First-principles data

According to r2SCAN+rVV10, TiBeBC (P3̄m1) has an atomic volume of 8.3 Å3/atom.
In experiments on CoMoTeO6 (P21212), the ordered moment is 3.444 μB (single crystal, for Co, 5 K, single-crystal neutron diffraction). At the DFT-PBE level, CoMoTeO₆ (P2₁2₁2) shows a max. atomic moment of 2.45 Bohr magnetons, a saturation magnetization of 0.00 T and an energy gain of the FM state over the most stable alternative spin configuration of -40 meV per magnetic atom.
According to r2SCAN+U, FeS2O6F2 (P1) has a magnetic moment per atom of 0.00 Bohr magnetons per atom.
At the DFT-r2SCAN level, silver titanium sulfide (AgTi₆S₁₂) (C2/m) shows an atomic volume of 20.3 Å3/atom.
According to r2SCAN+D4, (C₄H₈O₂)(Cl₂) (C2/m) has a volumetric mass density of 1.63 g/cm³ and a signed distance to the hull of all other phases (positive above) of 315 meV atom⁻¹.
According to DFT-HSE06, KInSn2 (Cmcm) has a theoretical electronic band gap of 0.00 eV.
At the DFT-HSE06 level, KAlSiO₄ (R3̄m) shows a theoretical smallest valence-to-conduction band separation at the same k-point of 6.30 eV.
Experiment gives Br (Cmce) a volume of 32.99 Å³/atom (170 K, diffraction). According to r2SCAN+D3, Br (Cmce) has an atomic volume of 31.3 Å3/atom.
According to DD-r2SCANH with spin-orbit coupling, CsScH₂As₂O₈ (P2₁/c) has a theoretical electronic band gap of 8.08 eV.
According to r2SCAN+rVV10, sodium iron palladium fluoride (NaFePdF₆) (R3) has a volumetric mass density of 4.07 g/cm³, a signed distance to the hull of all other phases (positive above) of 32 meV atom⁻¹ and a cohesive energy per atom of 4.06 eV per atom.
At the r2SCAN+U level, NaCrGe2O6 (C2/c) shows a volumetric mass density of 4.59 g/cm³.
According to an optimally tuned hybrid, MgBe2H6 (C2) has a theoretical electronic band gap of 8.19 eV.
At the DFT-HSE06 level, Cu3ScSe3 (P-31m) shows a theoretical smallest valence-to-conduction band separation at the same k-point of 1.80 eV.
In the lab, PbVO3 (P4mm) shows a volume of 13.53 Å³/atom (300 K, diffraction). At the DFT-r2SCAN level, lead vanadium oxide (PbVO₃) (P4/nmm) shows an atomic volume of 15.2 Å3/atom.
At the DFT-r2SCAN level, the U-Sc-Hf-Pt compound USc₂Hf₂Pt₅ (Cmcm) shows a magnetic moment per atom of 0.00 Bohr magnetons per atom.
At the DFT-PBEsol level, yttrium iron germanide (YFe₂Ge₂) (I4/mmm) shows a bulk modulus K of 135 GPa.
At the r2SCAN+rVV10 level, rubidium gold arsenide (Rb₃Au₃As₂) (R3̄m) shows an atomic volume of 29.2 Å3/atom.
At the r2SCAN+rVV10 level, the Cs-Ag-Au-Bi compound Cs₃Ag₂AuBi₂ (C2/m) shows a volumetric mass density of 6.89 g/cm³, a signed distance to the hull of all other phases (positive above) of 26 meV atom⁻¹ and a cohesive energy per atom of 2.57 eV per atom.
Measurements on CoF2 (P42/mnm) find an ordered moment of 2.57 μB (for Co, at a low temperature). At the r2SCAN+rVV10 level, fluorite-type CoF₂ shows a max. atomic moment of 2.66 Bohr magnetons, a saturation magnetization of 0.00 T and an energy gain of the FM state over the most stable alternative spin configuration of -16 meV per magnetic atom.
According to r2SCAN+rVV10, potassium sodium cobalt chloride (K₂NaCoCl₆) (C2/m) has a ΔHf of -1.72 eV per atom.
At the DFT-PBE level, the Rh-Pt-Al compound Rh₂PtAl₄ (P4/mmm) shows a volumetric mass density of 7.89 g/cm³, a signed distance to the hull of all other phases (positive above) of 71 meV atom⁻¹, a cohesive energy per atom of 5.31 eV per atom and a DOS at EF of 0.40 per eV per atom.
At the DFT-HSE06 level, BaHf(BO₃)₂ (R3̄c) shows a theoretical electronic band gap of 6.70 eV.
At the DFT-r2SCAN level, the Dy-Rh-Pt-Pb compound DyRh₃PtPb (R3m) shows an atomic volume of 17.7 Å3/atom.
According to r2SCAN+rVV10, GaTcI₃Cl₄ (P2₁/m) has a max. atomic moment of 2.01 Bohr magnetons, a saturation magnetization of 0.00 T and an energy gain of the FM state over the most stable alternative spin configuration of -202 meV per magnetic atom.